First-principles data

formula; space group; case; method; remark; result; experiment
GdSF; P4/nmm; -; DFT-PBEsol; -; volume 16.3 Å³/atom; volume = 16.75 Å³/atom (diffraction)
Nb2Mo2CN3; P3m1; +2.4% uniaxial strain along [0001]; DFT-r2SCAN; -; volume 10.8 Å³/atom; -
monoclinic Cr2CdC; Cm; spins parallel; rVV10; doubtful; net moment 0.03 μB/atom; -
rhombohedral Na2InBiI6; R3; -0.5% biaxial strain in the (0001) plane; DFT-PBEsol; doubtful; mean electron mass 0.52 m_e; -
zinc-blende FeN; F-43m; -; DFT-PBEsol; -; volume 9.2 Å³/atom; volume = 9.99 Å³/atom (diffraction)
monoclinic FrCs3H4O4; Cm; -; DFT-PBEsol; -; energy relative to the P1 order with 50% unlike pairs -0.036 meV/atom; -
tetragonal NpGe3; P4/mmm; -; DFT-r2SCAN; -; "density of states within about 0.4 eV of the Fermi level 0.651 states/eV per atom; largest spin moment on one atom 3.408 μB"; -
monoclinic Ga3Al2P4Sb; Cm; -; DFT-PBEsol; doubtful; hole mass (harmonic mean over directions) 0.279 m_e; -
Be4Mg2SeTe5; Cm; -; mBJ; doubtful; mean electron mass 0.44 m_e; -
Co2CuAl3; P3m1; -; EAM (force field); -; "elastic constant C44 34.81 GPa; Poisson's ratio (Hill average) 0.313; longitudinal speed of sound in a polycrystal 4.936 km/s; transverse speed of sound in a polycrystal 2.576 km/s; elastic Debye temperature 356.2 K"; -
monoclinic C6H8N2O4S; P21/m; -; r2SCAN+D3(BJ); doubtful; hole mass (harmonic mean over directions) 7.034 m_e; -
tetragonal CoPtNi2Al4; P4mm; -; DFT-PBEsol; -; bulk modulus 183 GPa; -
CsGaBr6; P1; -; DFT-r2SCAN; doubtful; mean electron mass 2.75 m_e; -
rhombohedral In2PbMnCl6; R-3; -; MS2; -; largest spin moment on one atom 4.379 μB; -
Cd6LaSc; P4/mmm; -0.8% biaxial strain in the (001) plane; PET-OMAD-S (machine-learned potential); -; "energy relative to the unstrained cell 0.430 meV/atom; mean in-plane stress, positive in tension -0.375 GPa"; -
trigonal Zn2Cd6S7Se; P3m1; -; GLLB-SC; -; mean electron mass 0.16 m_e; -
tetragonal Mg3WAu12; P4/mmm; -; EAM (force field); -; bulk modulus 127 GPa; -
monoclinic CuBS2; P21; +0.75% uniaxial strain along [001]; DFT-HSE06; doubtful; mean electron mass 1.00 m_e; -
hexagonal LiYbCd; P-6m2; -; rMS-RPBEl; -; density of states within about 0.2 eV of the Fermi level 0.677 states/eV per atom; -
monoclinic Y2Co2CAl2; C2/m; on the lattice of Y2Co2CSn2; DFT-PBEsol; -; "mean distance to the nearest neighbour 2.192 Å; mean distance from the Al site to its 3 nearest neighbours 2.408 Å"; -
Cu4Ag3Sn3; P3m1; -4.5% biaxial strain in the (0001) plane; DFT-r2SCAN; -; "lattice constant a 4.003 Å; lattice constant c 13.01 Å; density 8.590 g/cm³; mean distance to the nearest neighbour 2.575 Å; shortest distance from Cu to its first shell of neighbours 2.503 Å; longest distance from Cu to its first shell of neighbours 2.838 Å"; -
trigonal Sr2YO3; P-3m1; P-3m1 order with 17% unlike pairs; DFT-HSE06; doubtful: it includes the strain energy of another functional's geometry; energy relative to the P-3m1 order with 33% unlike pairs 2.936 meV/atom; -
cubic CrMn2Co; Fm-3m; -; DFT (LDA); doubtful; volume 10.6 Å³/atom; -
monoclinic RbKAgP; P21/m; -; SevenNet-l3i5 (machine-learned potential); -; bulk modulus 16 GPa; -
orthorhombic ordered Ge0.5Si0.5O2; Fdd2; -; AM05; -; calculated smallest direct gap 4.585 eV; -
RuCo5; Cmmm; -; HISS; doubtful: the cell isn't fully relaxed; "density of states within about 0.2 eV of the Fermi level 0.322 states/eV per atom; spin polarisation near the Fermi level -40.96 %; largest spin moment on one atom 2.179 μB"; -
Sc4Ni6SiGe; P-3m1; -; mBEEF; -; calculated band gap 0.00 eV; -
orthorhombic Pd3Sb2; Ibam; -; DFT-HSE06; -; calculated band gap 0.00 eV; -
pyrite-type nickel difluoride; -; -; DFT-r2SCAN; -; net moment 0.67 μB/atom; -
tetragonal Ag2MnSiS4; I-42m; spins parallel; DFT-PBEsol; -; largest spin moment on one atom 3.974 μB; -
orthorhombic CH3Cl; Cmc21; at 6 GPa; HSE06+D3; -; calculated band gap 7.13 eV; -
tetragonal Mn5Co3PtNi; P4mm; -; MACE-MPA-0 (machine-learned potential); -; "elastic constant C44 130.3 GPa; Poisson's ratio (Hill average) 0.295; longitudinal speed of sound in a polycrystal 5.561 km/s; transverse speed of sound in a polycrystal 2.996 km/s; elastic Debye temperature 426.6 K"; -